Q: What does AM05 give for the (1 1 0) face of Ti-W-Ru-Cu compound TiWRuCu [No. 99] (6.6 Å slab)?
A: The average DOS within approximately ±0.2 eV of the Fermi level is 1.010 states/eV per atom.

Measurements on LaMnSi2 (Cmcm) find an ordered moment of 2.07 μB (for Mn, 2 K, neutron powder diffraction).
Task: estimate the DFT-LDA result for the lanthanum manganese silicide LaMnSi$_{2}$ [No. 63].
Answer: average DOS within approximately ±0.2 eV of the Fermi level 0.569 states/eV per atom, spin polarization around the Fermi energy -23.39 % and largest local spin magnetic moment μ$_{spin}$ 1.683 Bohr magnetons

Q: What does DFT (PBEsol) give for Zr2Ni2In [P4/mbm]?
A: The average DOS within approximately ±0.2 eV of the Fermi level is 0.622 states/eV per atom.

Q: What does DFT (PBEsol) give for the (11$\bar{2}$0) face of Ni-Pt compound NiPt [No. 187] (8.0 Å slab)?
A: The average DOS within approximately ±0.2 eV of the Fermi level is 1.559 states/eV per atom, the spin polarization around the Fermi energy is -58.76 % and the largest local spin magnetic moment μ$_{spin}$ is 0.867 Bohr magnetons.

Task: estimate the r2SCAN meta-GGA result for the (0 1 0) face of Ti$_{2}$SiGe [No. 12] (7.3 Å slab).
Answer: average DOS within approximately ±0.2 eV of the Fermi level 0.714 states/eV per atom

Q: What does DFT (PBEsol) give for the cobalt nickel boride CoNiB$_{2}$ [No. 38]?
A: The average DOS within approximately ±0.2 eV of the Fermi level is 0.509 states/eV per atom and the mean Fermi speed is 3.333 10⁵ m/s.

Q: What does DFT (PBE) give for a (110) film of cobalt monosilicide (CoSi) (slab thickness of about 10 Å)?
A: The average DOS within approximately ±0.2 eV of the Fermi level is 0.641 states/eV per atom, the spin polarization around the Fermi energy is 0.02 % and the largest local spin magnetic moment μ$_{spin}$ is 0.602 Bohr magnetons.

Task: estimate the DFT (PBE) result for γ-molybdenum monocarbide [No. 187].
Answer: average DOS within approximately ±0.2 eV of the Fermi level 0.218 states/eV per atom and mean Fermi speed 5.476 10⁵ m/s

Q: What does rev-vdW-DF2 give for the (1 1 0) face of hafnium titanium silicide HfTiSi$_{4}$ [No. 22] (4.3 Å slab)?
A: The average DOS within approximately ±0.2 eV of the Fermi level is 0.506 states/eV per atom.

Q: What does DFT (PBEsol) give for MoGeSi [No. 107]?
A: The average DOS within approximately ±0.2 eV of the Fermi level is 0.126 states/eV per atom, the Voigt–Reuss–Hill shear modulus is 161.3 GPa, the Hill-averaged Young's modulus is 380.8 GPa, the elastic constant C$_{11}$ is 364.1 GPa, the elastic constant C$_{12}$ is 125.3 GPa and the elastic constant C$_{13}$ is 95.55 GPa.

Q: What does DFT (PBE) give for the (11$\bar{2}$0) face of cobalt silver arsenide CoAgAs$_{4}$ [No. 166] (8.4 Å slab)?
A: The average DOS within approximately ±0.2 eV of the Fermi level is 0.626 states/eV per atom.

Q: What does DFT (PBEsol) give for the (0 1 0) face of Ni-Au-Sn compound NiAuSn$_{8}$ [No. 21] (17.1 Å slab)?
A: The average DOS within approximately ±0.2 eV of the Fermi level is 0.429 states/eV per atom.

Q: What does rVV10 give for a sheet of SbNbSe4 [P2/m] (2 layers)?
A: The average DOS within approximately ±0.2 eV of the Fermi level is 0.194 states/eV per atom.

Task: estimate the DFT (PBE) result for the (11$\bar{2}$0) face of hafnium tungsten nitride HfWN$_{2}$ [No. 187] (7.4 Å slab).
Answer: average DOS within approximately ±0.2 eV of the Fermi level 0.569 states/eV per atom

Q: What does r²SCAN+rVV10 give for the (10$\bar{1}$0) face of hexagonal diplatinum silicide (5.6 Å slab)?
A: The average DOS within approximately ±0.2 eV of the Fermi level is 0.360 states/eV per atom.

Task: estimate the DFT (PBE) result for CrB-type calcium monosilicide.
Answer: average DOS within approximately ±0.2 eV of the Fermi level 0.452 states/eV per atom